Simulation summary

With r2SCAN meta-GGA, we obtain for HfPaSe4 (P2/m) (remark: the magnetic order is undecided) a largest atomic moment of 0.76 μB, a magnetisation of 0.07 T, a size of the spin polarisation at Fermi level of 92 % and a lead of parallel spins over the best other order of 0.0 meV per magnetic atom.

Calculations on WMoF6 (P4/mmm) with r2SCAN+U yield a largest atomic moment of 1.74 μB, a magnetisation of 0.00 T and a lead of parallel spins over the best other order of -102 meV per magnetic atom.

With r2SCAN+U, we obtain for Li2MnSO4F2 (P-1) a largest atomic moment of 4.20 μB, a magnetisation of 0.00 T and a lead of parallel spins over the best other order of -2 meV per magnetic atom.

With r2SCAN+U, we obtain for FeCoBa2O6 (P-3m1) a largest atomic moment of 2.60 μB, a magnetisation of 0.00 T and a lead of parallel spins over the best other order of -4 meV per magnetic atom.

Calculations on Ni2CdO4 (I4_1/amd) with r2SCAN+U yield a largest atomic moment of 1.03 μB, a magnetisation of 0.30 T and a lead of parallel spins over the best other order of 2 meV per magnetic atom.

With r2SCAN+U, we obtain for Ga2CoF9 (C2/m) a largest atomic moment of 3.19 μB, a magnetisation of 0.00 T and a lead of parallel spins over the best other order of -8 meV per magnetic atom.

Calculations on mu-Ni6Nb7 with r2SCAN meta-GGA yield a largest atomic moment of 0.19 μB, a magnetisation of 0.08 T, a size of the spin polarisation at Fermi level of 20 % and a lead of parallel spins over the best other order of 1 meV per magnetic atom.

With DFT (PBE), we obtain for LuMnAl (P4122) a largest atomic moment of 2.26 μB, a magnetisation of 0.00 T, a size of the spin polarisation at Fermi level of 0.0 % and a lead of parallel spins over the best other order of -52 meV per magnetic atom.

With r2SCAN meta-GGA, we obtain for MnVGe (P-62m) a largest atomic moment of 3.40 μB, a magnetisation of 0.44 T and a size of the spin polarisation at Fermi level of 59 %.

With r2SCAN+U, we obtain for double perovskite WNiCa2O6 a largest atomic moment of 1.71 μB, a magnetisation of 0.00 T and a lead of parallel spins over the best other order of -10.2 meV per magnetic atom. As measured, it has an ordered moment of 1.94 μB (for Ni, 10 K, neutron powder diffraction).

With r2SCAN meta-GGA, we obtain for GdNb2Mo3H4 (P4/mmm) a largest atomic moment of 6.91 μB, a magnetisation of 0.70 T, a size of the spin polarisation at Fermi level of 34 % and a lead of parallel spins over the best other order of 1 meV per magnetic atom.

Calculations on Co2BaRaO6 (Pmc2_1) with r2SCAN meta-GGA yield a largest atomic moment of 2.75 μB, a magnetisation of 0.00 T and a lead of parallel spins over the best other order of -291 meV per magnetic atom.

With r2SCAN meta-GGA, we obtain for Fe4Cu3LiO12 (Im-3) a largest atomic moment of 2.89 μB, a magnetisation of 0.78 T, a size of the spin polarisation at Fermi level of 20 % and a lead of parallel spins over the best other order of 91 meV per magnetic atom.

Calculations on ZrMnSr2O6 (R-3) with r2SCAN meta-GGA yield a largest atomic moment of 2.47 μB, a magnetisation of 0.00 T and a lead of parallel spins over the best other order of -18 meV per magnetic atom.

Calculations on IrNiSr2O6 (R-3) with r2SCAN meta-GGA yield a largest atomic moment of 1.62 μB, a magnetisation of 0.00 T and a lead of parallel spins over the best other order of -7 meV per magnetic atom.

With r2SCAN meta-GGA, we obtain for YFeCo4 (P6/mmm) a largest atomic moment of 2.85 μB, a magnetisation of 1.24 T, a size of the spin polarisation at Fermi level of 73 % and a lead of parallel spins over the best other order of 105 meV per magnetic atom.

With r2SCAN meta-GGA, we obtain for NiFe3Ta2 (P6_3/mmc) a largest atomic moment of 2.29 μB, a magnetisation of 0.00 T, a size of the spin polarisation at Fermi level of 0.0 % and a lead of parallel spins over the best other order of -62 meV per magnetic atom.

With r2SCAN meta-GGA, we obtain for TlSr2GdTe4 (I4/mmm) a largest atomic moment of 7.04 μB, a magnetisation of 0.00 T and a lead of parallel spins over the best other order of -6 meV per magnetic atom.

Calculations on LiCrAs (P4/nmm) with DFT (PBE) yield a largest atomic moment of 1.84 μB, a magnetisation of 0.00 T, a size of the spin polarisation at Fermi level of 0.0 % and a lead of parallel spins over the best other order of -76 meV per magnetic atom.

Calculations on Fe2Sr2O5 (I4/mmm) with r2SCAN+rVV10 yield a largest atomic moment of 3.62 μB and a magnetisation of 0.98 T. Measurements on Fe2Sr2O5 (Pnma) find an ordered moment of 4.5 μB (for Fe, 77 K).

With r2SCAN meta-GGA, we obtain for Sc3MnC4 (Immm) a largest atomic moment of 2.56 μB, a magnetisation of 0.00 T, a size of the spin polarisation at Fermi level of 0.0 % and a lead of parallel spins over the best other order of -43 meV per magnetic atom.

Calculations on Sn3Al3Ce2 (Pmmm) with r2SCAN meta-GGA yield a largest atomic moment of 0.81 μB, a magnetisation of 0.00 T, a size of the spin polarisation at Fermi level of 0.0 % and a lead of parallel spins over the best other order of -15 meV per magnetic atom.

With r2SCAN+U, we obtain for CoAg3F6 (C2/m) a largest atomic moment of 3.08 μB, a magnetisation of 0.00 T and a lead of parallel spins over the best other order of -5.1 meV per magnetic atom.

Calculations on Fe2CuNaS4 (I-42m) with r2SCAN meta-GGA yield a largest atomic moment of 3.41 μB, a magnetisation of 0.00 T and a lead of parallel spins over the best other order of -448 meV per magnetic atom.